First-principles data

Within PET-OMat-S (machine-learned potential), Co2 Ni2 Sn1 U1 (Imm2, orthorhombic) (+3.6% equibiaxial strain in (100)) is found to have an average volume per atom of 15 Å^3/atom.
Within r2SCAN+D3(BJ), CuGaN2Se6 (P-31c) is found to have an average volume per atom of 19 Å^3/atom.
Within PBEsol, Ga3 La1 Ni1 (I4mm, tetragonal) is found to have an average volume per atom of 18 Å^3/atom.
Within SevenNet-l3i5 (machine-learned potential), InGa3N3Sb (Cm) is found to have an average volume per atom of 19 Å^3/atom.
Within PBEsol, K4Cd4As2BiSb (I4mm) (-3.6% biaxial strain in the (110) plane) is found to have an average volume per atom of 28 Å^3/atom.
Within r2SCAN+rVV10, C4H5NO4S (P-1, triclinic) (+1.5% equibiaxial strain in (001)) is found to have an average volume per atom of 10 Å^3/atom. In the lab, unstrained C4H5NO4S (P-1) shows a volume of 10.29 Å³/atom (150 K, diffraction).
Hf2 Nb1 S1 Se2 Te3 (Cm, monoclinic) was studied in optPBE-vdW, where its average volume per atom equals 28 Å^3/atom.
O6 U1 V2 (C2/m, monoclinic) was studied in MACE-MPA-0 (machine-learned potential), where its average volume per atom equals 12 Å^3/atom.
Within SevenNet-l3i5 (machine-learned potential), Fe1 Hf3 Sc2 (P63/mmc, hexagonal) is found to have an average volume per atom of 21 Å^3/atom.
Within r2SCAN+rVV10, Ga5N4Sb (R3m) (-0.5% biaxial strain in the (0001) plane) is found to have an average volume per atom of 14 Å^3/atom.
Ag1 Al4 Co1 Pt2 (Cmmm, orthorhombic) was studied in r2SCAN, where its average volume per atom equals 14 Å^3/atom.
chalcopyrite ZnSiAs2 (under uniaxial strain of +3.6% in the [001] direction) was studied in r2SCAN, where its average volume per atom equals 22 Å^3/atom.
SnPdTe3Se (P3m1) was studied in PBEsol, where its average volume per atom equals 25 Å^3/atom.
Mn2Ga5 (P4/mbm) was studied in r2SCAN (remark: doubtful), where its average volume per atom equals 15 Å^3/atom. Measurements on it find a volume of 15.19 Å³/atom (293 K, diffraction).
Within HSE06+D3, TiPt2S3Se3 (P3m1) (-0.8% biaxial strain in the (0001) plane) is found to have an average volume per atom of 21 Å^3/atom.
LuCuP2 (P4/nmm) was studied in HSE06, where its average volume per atom equals 16 Å^3/atom.
Within r2SCAN+D3(BJ)-ATM, Ga2 Hf5 O2 Zr1 (Amm2, orthorhombic) is found to have an average volume per atom of 16 Å^3/atom.
Hf2 O8 Si1 Ti1 (P2/m, monoclinic) (6 GPa) was studied in PBEsol, where its average volume per atom equals 11 Å^3/atom.
Ni1 Rh4 Si2 (R-3m, rhombohedral) was studied in HSE06, where its average volume per atom equals 13 Å^3/atom.
LaLiCu2Ni2 (P-3m1) (+2% biaxial strain in the (10-10) plane) was studied in PBEsol, where its average volume per atom equals 15 Å^3/atom.
Ag3 La4 Rh1 (Pmm2, orthorhombic) (-0.75% equibiaxial strain in (100)) was studied in HSE06, where its average volume per atom equals 28 Å^3/atom.
Within MEAM (force field), Cr3 Fe1 (Pm-3n, cubic) is found to have an average volume per atom of 12 Å^3/atom.
Fe1 Nb2 S6 (Cm, monoclinic) (under uniaxial strain of +0.8% in the [010] direction) was studied in rVV10, where its average volume per atom equals 19 Å^3/atom.
Within HSE06, As2 Ga2 Se3 Te3 (P2/m, monoclinic) (under uniaxial strain of -0.5% in the [010] direction) is found to have an average volume per atom of 26 Å^3/atom.
Within r2SCAN, Ru3 W1 (Pm-3m, cubic) is found to have an average volume per atom of 14 Å^3/atom.
ordered Hf0.5Ti1.5Sn (P-6m2, hexagonal) was studied in r2SCAN, where its average volume per atom equals 19 Å^3/atom.
B1 In1 N1 P1 (C2/m, monoclinic) was studied in vdW-DF2, where its average volume per atom equals 17 Å^3/atom.
Within r2SCAN, NaLi3PtO4 (P1) is found to have an average volume per atom of 11 Å^3/atom.
FeNi2 (P-3m1) was studied in BEEF-vdW, where its average volume per atom equals 11 Å^3/atom.
Within PET-OMat-S (machine-learned potential), Co2 Ga4 Sc1 (I4/mmm, tetragonal) (8 GPa) is found to have an average volume per atom of 14 Å^3/atom.
Au5 Rh1 (C2/m, monoclinic) was studied in r2SCAN, where its average volume per atom equals 17 Å^3/atom.
Within HSE06, Ag3PO4 (P-43n) (+1.5% biaxial strain in the (001) plane) is found to have an average volume per atom of 14 Å^3/atom. Experiment gives unstrained Ag3PO4 (P-43n) a volume of 13.68 Å³/atom (diffraction).